Calculated properties

crystal, symmetry, case, theory, remark, result, lab value
trigonal MgZnS2, "P3m1, trigonal", under an applied pressure of 8 GPa, PET-OMat-S (machine-learned potential), -, mean lattice thermal conductivity at 300 K 12.02 W/(m K); lattice thermal conductivity across the c axis at 300 K 12.86 W/(m K); lattice thermal conductivity along the c axis at 300 K 10.33 W/(m K); mean lattice thermal conductivity at 300 K with a single isotope of each element 12.55 W/(m K), -
Sr3SSe2, P-3m1, -, GGA-PBEsol, -, volume 28.8 Å³/atom, -
trigonal HfTi2VN4, "P3m1, trigonal", -, MACE-MPA-0 (machine-learned potential), -, shear modulus (Hill average) 150.0 GPa; Young's modulus (Hill average) 376.6 GPa; elastic constant C11 491.1 GPa; elastic constant C12 145.6 GPa; elastic constant C13 132.3 GPa; elastic constant C33 505.6 GPa, -
orthorhombic MoCu4Al, "Cmmm, orthorhombic", -, optB88-vdW, -, volume 13.1 Å³/atom, -
hexagonal FrLuSe2, "P63/mmc, hexagonal", -, r²SCAN, -, lowest optical phonon at the zone centre (negative if imaginary) 29.27 cm⁻¹; mean electronic relative permittivity 5.305; long-wavelength refractive index (mean over directions) 2.303; birefringence (extraordinary less ordinary index) -0.107, -
cubic ScCuPb, "F-43m, cubic", in the ScAuPb lattice, GGA-PBEsol, -, density of states within about 0.2 eV of the Fermi level 0.200 states/eV per atom; mean Fermi velocity 3.842 10⁵ m/s, -
rhombohedral NaGeP, "R3m, rhombohedral", -, DFT-LDA, -, elastic constant C13 18.42 GPa; elastic constant C33 71.50 GPa; elastic constant C44 17.65 GPa; Poisson's ratio (Hill average) 0.236; longitudinal speed of sound in a polycrystal 5.027 km/s; transverse speed of sound in a polycrystal 2.956 km/s, -
tetragonal Sr4Ti3O10, "I4/mmm, tetragonal", +0.8% biaxial strain parallel to (110), GGA-PBEsol, -, "energy relative to the unstrained cell 1.582 meV/atom; mean in-plane stress, positive in tension 2.510 GPa", -
CoI3, R-3, at 1.5 GPa, r2SCAN+rVV10, without LO-TO splitting, highest zone-center phonon 253 cm-1, -
tetragonal Co4PdPt3, "I4/mmm, tetragonal", -, r2SCAN+rVV10, -, volume 13.2 Å³/atom, -
AgCu2Sn2, P-6m2, -, HSE, -, volume 19.8 Å³/atom, -
triclinic AlPTe3Se, "P1, triclinic", -, SevenNet-l3i5 (machine-learned potential), -, lowest optical phonon at the zone centre (negative if imaginary) 31.63 cm⁻¹, -
trigonal Ti4S5Te3, "P3m1, trigonal", in the Sn4S5Te3 lattice, optB88-vdW, -, density of states within about 0.4 eV of the Fermi level 0.838 states/eV per atom, -
rhombohedral Ge2SeTe, "R3m, rhombohedral", -, sX-LDA, -, computed band gap 0.32 eV, -
Ba3Bi2, P-3m1, -, GGA-PBEsol, without LO-TO splitting, highest zone-center phonon 96 cm-1, -
tetragonal Ti2WB2, "P4/mbm, tetragonal", -, r²SCAN, -, resistivity at 300 K 12.2 μΩ cm, -
rhombohedral Bi2ScAlO6, "R3, rhombohedral", -, r²SCAN, -, density 7.829 g/cm³; mean distance to the nearest neighbour 2.012 Å; lattice constant a 5.565 Å; lattice constant c 13.90 Å; mean distance from Al to its 6 nearest neighbours 1.932 Å; mean distance from Sc to its 6 nearest neighbours 2.111 Å, -
LaAuSn, P63mc, +1% biaxial strain in the (0001) plane, vdW-DF, -, "energy relative to the unstrained cell 2.069 meV/atom; mean in-plane stress, positive in tension 1.161 GPa", -
tetragonal SrAlAgSn2, "I-4m2, tetragonal", -, PBEsol+D3(BJ), -, volume 24.0 Å³/atom, -
orthorhombic Mg3ZnO4, "Pmmm, orthorhombic", -, BLYP+D3, -, volume 9.6 Å³/atom, -
trigonal SnSi5C6, "P3m1, trigonal", -1.6% biaxial strain parallel to (0001), HSE, -, computed smallest direct gap 3.290 eV, -
tetragonal InZr3, "I4/mmm, tetragonal", -, DFT-LDA, -, volume 21.1 Å³/atom, InZr3 (Pm-3m): volume 22.18 Å³/atom (diffraction)
monoclinic TiSnSe4, "C2/m, monoclinic", "under biaxial strain of +2.4% in the (100) plane, other dimensions fixed", DFT-LDA, -, "density of states within about 0.2 eV of the Fermi level 0.436 states/eV per atom; energy relative to the unstrained cell 10.71 meV/atom; mean in-plane stress, positive in tension 2.966 GPa", -
cubic cesium hexafluoroplatinate(IV) (Cs2PtF6), "Fm-3m, cubic", -, vdW-DF2, -, formation energy -2.51 eV/atom, -